DFT results

formula & space group & method & result & observed \\
\hline
zinc-blende GaN & F-43m & PET-OMAD-S (machine-learned potential) & G$_{VRH}$ 99.98 GPa; Hill-averaged Young's modulus 252.9 GPa; elastic stiffness coefficient c$_{11}$ 260.4 GPa; elastic stiffness coefficient c$_{12}$ 138.8 GPa; elastic stiffness coefficient c$_{44}$ 139.5 GPa; frequency of the highest optical mode at Γ in the computed cell 656.2 cm⁻¹ & C11 = 285 GPa (4.7 K, picosecond acoustics); GaN (F-43m): Young's modulus = 293 GPa (film, Berkovich nanoindentation), C12 = 149 GPa (film, 515 nm, 295 K, surface Brillouin scattering), C44 = 157.7 GPa (film, 515 nm, 295 K, surface Brillouin scattering); GaN (wurtzite, P63mc): shear modulus = 121 GPa (single crystal, indentation) \\
IrRhIn$_2$ & P4/mmm & SevenNet-0 (machine-learned potential) & G$_{VRH}$ 34.06 GPa; Hill-averaged Young's modulus 95.72 GPa; elastic stiffness coefficient c$_{11}$ 226.8 GPa; elastic stiffness coefficient c$_{12}$ 120.1 GPa; elastic stiffness coefficient c$_{13}$ 157.3 GPa; elastic stiffness coefficient c$_{33}$ 190.2 GPa & - \\
CsCaSbCl$_6$ & P312 & PET-OMat-S (machine-learned potential) & G$_{VRH}$ 4.20 GPa; Hill-averaged Young's modulus 11.26 GPa; elastic stiffness coefficient c$_{11}$ 22.72 GPa; elastic stiffness coefficient c$_{12}$ 13.85 GPa; elastic stiffness coefficient c$_{13}$ 7.99 GPa; elastic stiffness coefficient c$_{33}$ 11.24 GPa & - \\
Sr$_8$PtAu & C2/m & PET-OMat-S (machine-learned potential) & G$_{VRH}$ 7.26 GPa; Hill-averaged Young's modulus 18.60 GPa; frequency of the highest optical mode at Γ in the computed cell 125.7 cm⁻¹; Sr$_4$Pt–Sr$_4$Au mixing energy (P2/m endmembers as reference) -1.551 meV per atom; Poisson's ratio from the Hill-averaged bulk and shear moduli 0.281; longitudinal wave velocity of the polycrystalline aggregate 2.492 km/s & - \\
BeMg3Te3S & Cm & PET-OMat-S (machine-learned potential) & G$_{VRH}$ 18.31 GPa; Hill-averaged Young's modulus 48.11 GPa; Poisson's ratio from the Hill-averaged bulk and shear moduli 0.314; longitudinal wave velocity of the polycrystalline aggregate 4.293 km/s; isotropic aggregate V$_S$ 2.236 km/s; Θ$_D$ (elastic) 244.9 K & - \\
KIrS$_2$ & P-3m1 & DFT-LDA & G$_{VRH}$ 46.44 GPa; Hill-averaged Young's modulus 118.8 GPa; elastic stiffness coefficient c$_{11}$ 178.2 GPa; elastic stiffness coefficient c$_{12}$ 69.52 GPa; elastic stiffness coefficient c$_{13}$ 49.07 GPa & - \\
FrLiMgTeSe & C2221 & PET-MAD-S 1.6+D3(BJ) (machine-learned potential) & G$_{VRH}$ 14.77 GPa; Hill-averaged Young's modulus 36.12 GPa; Poisson's ratio from the Hill-averaged bulk and shear moduli 0.223; longitudinal wave velocity of the polycrystalline aggregate 2.909 km/s; isotropic aggregate V$_S$ 1.738 km/s; Θ$_D$ (elastic) 181.7 K & - \\
Mg$_6$Se$_2$TeS$_3$ & P1 & DFT (PBEsol) & G$_{VRH}$ 15.71 GPa; Hill-averaged Young's modulus 42.64 GPa; Poisson's ratio from the Hill-averaged bulk and shear moduli 0.357; longitudinal wave velocity of the polycrystalline aggregate 4.946 km/s; isotropic aggregate V$_S$ 2.334 km/s & - \\